[PBEsol] Tl2CeP2S7 (space group P21/c): calculated E_gap = 0.00 eV
[mTASK] Sr2CaWO6 (space group P21/c), on the r2SCAN structure: calculated E_gap = 4.36 eV; vs experiment: optical gap = 3.6 eV (at room temperature, from the onset of optical absorption)